Simulation summary

When In4Al3N4Sb3 (R3m, rhombohedral) is calculated with PET-OMAD-S (machine-learned potential), the ΔEf is 0.0 eV atom⁻¹.
We ran PET-MAD-S 1.6+D3(BJ) (machine-learned potential) on C6H11Cl3O2 (P21/c, monoclinic) and found that its mean atomic volume is 10 Å³ per atom. As measured, it has a volume of 10.42 Å³/atom (223 K, diffraction).
When In2BSbAs2 (Imm2) is calculated with OFR2 (remark: doubtful: it includes the strain energy of another functional's geometry), the ΔEf is 0.1 eV atom⁻¹.
We ran HSE06+D3 on C7H5P (Pc, monoclinic) (under 1 GPa pressure) and found that its theoretical smallest direct gap is 3.942 eV.
When Pr2MnIr2 (C2/m, monoclinic) is calculated with PET-OMat-S (machine-learned potential), the mean atomic volume is 22 Å³ per atom.
We ran DFT-PBEsol on Hf3Ni4Zn2 (C2/m, monoclinic) and found that its mean atomic volume is 15 Å³ per atom.
When InBiSe2 (R3m, rhombohedral) (R3m-type order, 55% pairs of dissimilar atoms) is calculated with PET-OMAD-S (machine-learned potential), the ΔEf is -0.3 eV atom⁻¹.
We ran MACE-MPA-0 (machine-learned potential) on Mn2Pt5Co (P3m1) (+1.5% biaxial strain in the (0001) plane) and found that its E_strain is 6.012 meV per atom and its avg. in-plane stress (+ = tension) is 4.173 GPa.
We ran PET-MAD-S 1.6 (machine-learned potential) on LaAu4In2 (I4/mmm, tetragonal) and found that its polycrystalline shear modulus in the Voigt-Reuss-Hill approximation is 20.70 GPa, its polycrystalline Young's modulus (Hill) is 57.67 GPa, its elastic modulus C11 is 149.3 GPa, its elastic modulus C12 is 78.21 GPa, its elastic modulus C13 is 57.93 GPa and its elastic modulus C33 is 128.5 GPa.
We ran DFT-PBEsol on Mg8TiSi3S16 (Pm, monoclinic) and found that its hole effective mass (harmonic mean over directions) is 0.915 m₀.
When Pb4SSe2Te (C2/m, monoclinic) is calculated with PET-OMAD-S (machine-learned potential), the mean atomic volume is 29 Å³ per atom.
When GdAu2Mg (Fm-3m) is calculated with DFT-r2SCAN, the net spin moment is 1.8 μB/atom.